Simulation summary

ScAl₃O₆ [P3̄m1, trigonal] (-2% equibiaxial strain in (0001)) was studied in GLLB-SC, where its calculated smallest direct gap equals 7.313 eV.

CdB2ZrO6 [R-3] was studied in r2SCAN+rVV10, where its calculated smallest direct gap equals 4.872 eV.

A 2D slab of gallium(II) telluride (at the lattice parameters of GaSe) was studied in HSE06@PBE, where its calculated smallest direct gap equals 2.957 eV.

SrCrO4 [I41/amd] was studied in PBEsol, where its calculated smallest direct gap equals 2.383 eV.

Within PBE, rutile GeO2 [P42/mnm] is found to have a calculated smallest direct gap of 1.624 eV. Measurements on it find a band gap of 4.6 eV (rutile, single crystal, spectroscopic ellipsometry).

Within HSE06@PBE, zinc(II) oxide (ε_[11̄00] = +2%, uniaxial) is found to have a calculated smallest direct gap of 2.643 eV. As measured, unstrained ZnO (wurtzite, P63mc) has a band gap of 3.37 eV.

KNaH₂ [P4/mmm, tetragonal] ([110]–[001] shear strain: +1.5%) was studied in HSE06@PBE, where its calculated smallest direct gap equals 3.734 eV.

Within HSE06@PBE, magnesium metastannate [R32, rhombohedral] (+2.4% axial strain along [112̄0] at fixed cross-section) is found to have a calculated smallest direct gap of 3.830 eV.

Within HSE06@PBE, TaSbO5 [I4mm] (at 9 GPa) is found to have a calculated smallest direct gap of 3.880 eV.

Ga₄Al₂PAs₅ [P3m1, trigonal] was studied in PBE0, where its calculated smallest direct gap equals 2.322 eV.

HfZrO4 [P-4m2] (+1% uniaxial strain along [110]) was studied in PBEsol, where its calculated smallest direct gap equals 4.194 eV.

strontium tellurite [P2₁/m, monoclinic] (at the lattice parameters of BaTeO₃) was studied in r2SCAN, where its calculated smallest direct gap equals 2.844 eV.